Simulation summary

formula & space group & case & method & remark & calculated VBM–CBM gap [eV] & experimental value \\
\hline
monoclinic SnPbO$_2$ & Cm, no. 8 & - & HSE06@PBE & - & 2.10 & - \\
Mo3S5Te & - & sheet, +2% biaxial strain in its plane & HSE06@PBE & - & 1.91 & - \\
vacancy-ordered double perovskite Rb$_2$TeCl$_6$ & - & - & GW (G0W0 from PBE) & - & 4.37 & optical gap 2.38 eV (300 K, diffuse reflectance) \\
trigonal ZrCr$_2$MoN$_4$ & P3m1, no. 156 & - & rSCAN & not the ground state & 0.00 & - \\
cubic CaCl$_2$ & Fm-3m, no. 225 & - & DFT-PBEsol & - & 4.70 & CaCl2 (Pnnm): band gap 10.5 eV (single crystal, XPS and quantum yield) \\
trigonal ordered GaSe$_{0.75}$S$_{0.25}$ & P3m1, no. 156 & - & PBE+D3(BJ) & - & 0.97 & - \\
V6FeAu & Pm-3 & on the lattice of V6FeNi & DFT-PBEsol & - & 0.00 & - \\
tetragonal La$_2$NiSiTe$_6$ & P4/mmm, no. 123 & - & HSEsol & - & 0.00 & - \\